First-principles data

Crystal & Symmetry & Theory & Average volume per atom [Å³/atom] & expt. \\
\hline
GeS$_2$ & P3$_2$21, No. 154 & DFT (LDA) & 21.6 & GeS2 (I-42d): volume 22.88 Å³/atom (diffraction) \\
Mn$_3$AgZn$_2$ & Cmmm, No. 65 & MACE-MPA-0 (machine-learned potential) & 14.8 & - \\